DFT results

Lu<sub>2</sub>(CN<sub>2</sub>)<sub>3</sub> in R-3c, no. 167
functional: r2SCAN meta-GGA
volume per atom: 15 A^3/atom
measured: volume 15.13 Å³/atom (293 K, diffraction)

AgCdInPo<sub>3</sub> in Cm, no. 8, temperature: 300
functional: Boltzmann equation in PET-MAD, on a structure that the potential relaxed and DFT didn't
remark: without scattering by electrons; metallic, and in good metals electrons carry most of the heat; the lattice part leaves out scattering by electrons, so may be too high
b-axis lattice thermal conductivity at 300 K (machine-learned interatomic potential, phonon BTE): 1.63 W/(m K)
lattice thermal conductivity κ<sub>L</sub> in the c direction at 300 K from the phonon BTE with a machine learning interatomic potential: 1.73 W/(m K)